Simulation summary

Ge2As2Se5 (P-3m1) by vdW-DF-cx -> formation energy -0.18 eV/atom
Sc2CoZn (P4/mmm), (110) surface by r2SCAN -> surface energy 1.59 J/m2
MnZnS2 (P3m1) by r2SCAN+U -> bulk modulus 68 GPa
MgLiN (Pnma) by HSE06 -> computed band gap 3.48 eV [observed: MgLiN (alloy, Fm-3m): band gap = 3.2 eV (photoacoustic spectroscopy)]